Calculated properties

When intermetallic LuPdIn in #189 is calculated with PBEsol, the average volume per atom is 20 Å3/atom. When Ti2HfCN2 in #156 (uniaxially strained by +2% along [0001]) is calculated with PBE, the average volume per atom is 11 Å3/atom. We ran PBE on Sn2SeTe in #187 and found that its average volume per atom is 31 Å3/atom. When Ti3PtSi4 in Pm (+1.6% biaxial strain in the (001) plane) is calculated with PBEsol, the average volume per atom is 15 Å3/atom. We ran PBEsol on V2W3 in C2/m (+3.6% uniaxial strain along [001]) and found that its average volume per atom is 15 Å3/atom. We ran MACE-MPA-0 (machine-learned potential) on MgCd2Zn3O6 (magnesium cadmium zinc oxide) in #8 (uniaxially strained by -3% along [001]) and found that its average volume per atom is 14 Å3/atom. We ran PET-OMat-S (machine-learned potential) on La2PdCuSi4 in Amm2 and found that its average volume per atom is 19 Å3/atom. When Rh3Si2 (rhodium silicide) in #164 (ε_biax = +1% in the (0001) plane) is calculated with LAK, the average volume per atom is 14 Å3/atom. When InGaSTe in #69 is calculated with SevenNet-0 (machine-learned potential), the average volume per atom is 28 Å3/atom. We ran PBEsol on wurtzite ZnSe and found that its average volume per atom is 22 Å3/atom. In the lab, ZnSe (P63mc) shows a volume of 22.39 Å³/atom (diffraction). We ran optB88-vdW on intermetallic AgIn in #166 and found that its average volume per atom is 22 Å3/atom. When Mg5In in P-62m (-0.75% uniaxial strain along [0001]) is calculated with PET-MAD-S 1.6 (machine-learned potential), the average volume per atom is 22 Å3/atom.